Computed values

Tl2S5 (thallium pentasulfide) (P2_12_12_1, orthorhombic)
functional: r2SCAN+rVV10
volume: 25.7 Å³ per atom
experiment: volume = 25.97 Å³/atom (diffraction)

Al4B6O15 (R3, rhombohedral), temperature: 1600
functional: PET-MAD, by classical dynamics
average coefficient of linear thermal expansion between 300 K and 1600 K from MD simulations using a universal machine-learning potential: 8.5 ×10⁻⁶ K⁻¹

Cd3O2S (Cc, monoclinic)
functional: DFT (r2SCAN)
volumetric mass density: 5.91 g cm⁻³
E_compound − E_competing phases: 88 meV atom⁻¹
E_coh: 2.99 eV per atom

scheelite-type sodium yttrium molybdate (I-4, tetragonal)
functional: r2SCAN+rVV10
electron DOS mass: 4.53 m0
DOS effective mass m_d* for holes: 6.93 m0
minimum energy separation to the next conduction band for states near the CBM: 0.34 eV
electron effective mass in the lightest direction: 1.79 m0
heaviest principal electron mass: 49.88 m0
splitting between the spin-up and spin-down conduction band minima: 0.00 eV

CdCu2SiTe2S2 (Fmm2, orthorhombic)
functional: AMSET without the carriers' screening of phonons (r2SCAN's bands fitted to HSE06's, with spin-orbit coupling)
AMSET-calculated electron mobility μ_e at 600 K: 83 cm² V⁻¹ s⁻¹
peak n-type thermoelectric power factor S²σ at 600 K from AMSET: 10.1 μW/(cm K²)
n-type Seebeck coefficient S (10¹⁹ cm⁻³, 600 K, AMSET): -260 uV/K
zT_max (n-type, 600 K, assumed κ_lat): 0.43
electron mobility μ_e at 600 K along the second-highest-mobility axis (AMSET): 80 cm² V⁻¹ s⁻¹
Fröhlich scattering rate for electrons in the pristine material at 600 K: 70.4 per ps

Y4Al4O11 (P1)
functional: hybrid DFT (HSE06)
calculated band gap: 2.76 eV

Cd2CaSe3 (Imm2, orthorhombic)
functional: strained cells' stresses (r2SCAN+rVV10)
longitudinal elastic modulus (AMSET input): 58 GPa

chalcopyrite BeGeAs2, (114)-oriented surface
functional: r2SCAN+rVV10
remark: may be polar
surface energy σ: 1.18 J m-2

Sn4Sr (Cmcm, orthorhombic)
functional: DFT (r2SCAN)
volumetric mass density: 6.44 g cm⁻³
E_compound − E_competing phases: 69 meV atom⁻¹
E_coh: 3.26 eV per atom
DOS(E_F): 0.46 per eV per atom

Al3Fe4 (C2/m, monoclinic)
functional: DFT (r2SCAN)
volumetric mass density: 5.79 g cm⁻³
E_coh: 4.34 eV per atom

BaTlPb2 (P4/mmm)
functional: DFT (r2SCAN)
volumetric mass density: 9.42 g cm⁻³
E_compound − E_competing phases: 72 meV atom⁻¹
E_coh: 2.85 eV per atom
DOS(E_F): 0.63 per eV per atom

Bi2SrLi2 (P4/nmm, tetragonal)
functional: r2SCAN+rVV10
volumetric mass density: 6.49 g cm⁻³
E_compound − E_competing phases: 10 meV atom⁻¹
E_coh: 2.82 eV per atom
DOS(E_F): 0.27 per eV per atom